Computed values

Formula  Symmetry  Case  Functional  Remark  Result  experimental value
Sr2AgO2Cl  R-3m  -  r2SCAN+rVV10  -  V/N 21.8 A^3/atom  -
ZnCu$_2$Hf  No. 225  -  r2SCAN+rVV10  -  net magnetic moment μ 0.00 μ_B/atom  -
ThMg2Si2  P4/mmm  (111) surface  r2SCAN  -  workfunction 3.84 eV  -
wurtzite GaN  -  -  r2SCAN  -  net magnetic moment μ 0.00 μ_B/atom  -
YMg2Ge2  P4/mmm  (001) surface  r2SCAN  -  γ$_{surf}$ 1.03 J/m²  -
Ir$_2$SrSi$_2$(001) surface  No. 139  different surface termination  r2SCAN+rVV10  -  γ$_{surf}$ 1.39 J/m²  -
CrMg$_{26}$O$_{27}$  No. 139  -  r2SCAN  the magnetic order is undecided  highest magnetic moment on any atom 3.13 Bohr magnetons; saturation magnetization 0.09 T  -
AlSi$_{31}$  No. 217  -  r2SCAN  -  elastic shear modulus 56 GPa; modulus of elasticity 140 GPa  -
AgSr$_2$O$_2$Br(0001) surface  No. 166  -  r2SCAN+rVV10  -  γ$_{surf}$ 0.65 J/m²  -
ordered Cd$_{0.25}$Zn$_{0.75}$Se  No. 215  -  r2SCAN  -  density ρ 5.37 g/cm3; decomposition energy (negative if stable) 14 meV atom⁻¹; E$_{coh}$ 2.76 eV per atom  -
Ga16AsN15  P3m1  -  r2SCANh  -  calculated band gap including spin-orbit coupling 1.58 eV; density ρ 6.13 g/cm3; decomposition energy (negative if stable) 105 meV atom⁻¹  -
Zn$_{16}$BiS$_{15}$  No. 217  non-spin-polarized  r2SCAN  -  V/N 20.2 A^3/atom  -
Ga$_3$Co  No. 136  non-spin-polarized  r2SCAN  -  V/N 15.3 A^3/atom  Ga3Co (P42/mnm): volume 15.33 Å³/atom (diffraction)
ZrAu2Zn  Fm-3m  -  r2SCAN+rVV10  -  net magnetic moment μ 0.00 μ_B/atom  -
Ga$_2$RhLi  No. 225  -  r2SCAN+rVV10  -  net magnetic moment μ 0.00 μ_B/atom  -
CuMg26O27  I4/mmm  (001) surface  r2SCAN  -  γ$_{surf}$ 1.07 J/m²  -
InAu$_2$Sc(331) surface  No. 225  -  PBEsol  -  γ$_{surf}$ 1.19 J/m²  -
Zr$_2$ON$_2$  No. 12  Si incorporated on the N sublattice  r2SCAN, against HSE06's band edges  -  donor level below the CBM 0.50 eV; acceptor CTL w.r.t. VBM 2.41 eV; ionization energy of the deepest defect level, measured from the nearer band edge 0.50 eV  -
RhCeSi$_2$(010) surface  No. 63  different surface termination  r2SCAN+rVV10  -  γ$_{surf}$ 2.11 J/m²  -
AlSrSiH  No. 156  -  r2SCAN+rVV10  -  net magnetic moment μ 0.00 μ_B/atom  -
AuBa$_2$O$_2$Br  No. 166  -  r2SCAN+rVV10  -  density ρ 6.08 g/cm3; decomposition energy (negative if stable) 10 meV atom⁻¹; E$_{coh}$ 4.79 eV per atom  -
AuSc$_2$  No. 62  -  r2SCAN  -  E$_{form}$ -0.71 eV per atom  -
CuSr$_2$O$_2$Cl  No. 166  -  r2SCAN+rVV10  -  density ρ 4.05 g/cm3; decomposition energy (negative if stable) 30 meV atom⁻¹; E$_{coh}$ 4.92 eV per atom  -
RuSc$_2$Li  No. 225  -  r2SCAN  -  density ρ 4.74 g/cm3; decomposition energy (negative if stable) 35 meV atom⁻¹; E$_{coh}$ 4.33 eV per atom; DOS(E$_F$) 0.71 per eV per atom  -